First-principles data

1. Hf3Nb2N5 [R-3m]: GGA-PBEsol atomic volume 11.0 Å3/atom
2. PdCu2AuSn2 [I4mm]: PET-OMat-S (machine-learned potential) elastic stiffness constant C44 24.27 GPa
3. CdZnGa4O8 [F-43m]: GGA-PBEsol lowest optical phonon frequency at Γ (imaginary shown as negative) 125.7 cm^-1, one-third of the trace of the high-frequency dielectric tensor 4.389, n_avg (long-wavelength limit, mean over directions) 2.095, birefringence Δn (ne − no) 0.000
4. CuAu-I ordered Ga0.5In0.5As [P-4m2], +1% (001) biaxial strain, out-of-plane dimension fixed: DFT-LDA strain-induced change in total energy 2.195 meV/atom, average in-plane stress (tensile positive) 1.384 GPa
5. ilmenite-type ZnSiO3 [R-3], -1.5% uniaxial strain along [1-100]: vdW-DF computed band-gap energy 3.92 eV
6. Ba2TiSnO6 [P4/mmm], -0.75% uniaxial strain along [100]: rigid-ion Morse (force field) strain-induced change in total energy 0.432 meV/atom, uniaxial tensile stress (negative in compression) -1.381 GPa
7. SnGe2O6 [C222]: MACE-MPA-0 (machine-learned potential) atomic volume 18.7 Å3/atom
8. LiAlO2 [P41212]: HSE06@PBE computed band-gap energy 6.44 eV
9. rock-salt AgCl [Fm-3m], +0.8% uniaxial strain along [001]: GGA-PBE (remark: without LO-TO splitting) maximum zone-center phonon frequency (no LO-TO splitting) 97 cm^-1 [measured: unstrained AgCl (Fm-3m): highest zone-centre phonon 119 cm⁻¹ (25 K, far-infrared reflection)]
10. SnSi2C3 [I-4m2]: GW (G0W0 from PBE) computed band-gap energy 1.78 eV
11. HfSiC2 [R3m]: PET-MAD-S 1.6 (machine-learned potential) (remark: without LO-TO splitting) maximum zone-center phonon frequency (no LO-TO splitting) 809 cm^-1
12. YInN2 [P4/nmm], uniaxial strain ∥ [110]: +0.8%: PET-MAD-S 1.6+D3(BJ) (machine-learned potential) strain-induced change in total energy 0.644 meV/atom, uniaxial tensile stress (negative in compression) 1.853 GPa